First-principles data

Within DFT-PBEsol, Na2Cu2CrTe4 (C2/m) is found to have an enthalpy of formation of -0.36 eV per atom.
Within DFT (r2SCAN), Ba2SrFeO6 (I4/m) (remark: doubtful) is found to have a volume per atom of 14.9 A^3/atom.
Within DFT-PBEsol, a manganese-for-iron substitution (site 3 of 3) in Fe6CoPt (P4/mmm) (4.17% Mn) is found to have a cell parameter a of 4.052 Å, a unit-cell edge length c of 5.753 Å, a ⟨d⟩ from the doped site to its 8 NNs of 2.548 Å and a ΔV_atom/V_atom of 0.202 %.
Within DFT (r2SCAN), TlCoBiCl6 (P312) is found to have a computed band gap of 1.61 eV.
Within MACE-MPA-0+D3(BJ) (machine-learned potential), Ca2SCl2 (R-3m) is found to have an arithmetic mean of the Voigt and Reuss shear moduli of 12.20 GPa, a VRH-averaged elastic modulus E of 31.39 GPa, a C11 of 61.95 GPa, a C12 of 16.62 GPa, a C13 of 12.85 GPa and a C33 of 28.23 GPa.
In experiments on KO3I (P1), the volume is 17.76 Å³/atom (diffraction). Within SCAN, rhombohedral KO3I is found to have a volume per atom of 17.2 A^3/atom.
TiSnSi2O8 (Pmmm) was studied in rigid-ion Morse (force field) (remark: doubtful: the cell and its end members may not have kept one structure), where its mixing enthalpy with respect to Pmmm TiSiO4 and Pmmm SnSiO4 equals 7.756 meV per atom.
Within vdW-DF2, a boron-for-germanium substitution in Cu2GeS3 (Imm2) (1 in 5) is found to have an electronic density of states near the Fermi level (within about 0.4 eV) of 0.240 states/eV per atom.
Within hybrid DFT (HSE06), Ga substituting for Si in KEuSiS4 (P21/m) (1 in 4) is found to have a max. atomic spin moment m_s of 6.612 μ_B.
The (100) surface of Cs2MgSnTe4 (I-42m) (13.6 Å film) was studied in N12-SX, where its ionization potential equals 5.62 eV.
Within DFT (r2SCAN), Ni3Au2CuSn6 (P-3m1) is found to have a volume per atom of 18.9 A^3/atom.
A lead-for-silicon substitution (site 2 of 2) in ordered Sn0.25Si0.25Ge0.5 (P-4m2) (1 in 6) was studied in PET-OMAD-S (machine-learned potential), where its substitution energy equals 0.53 eV.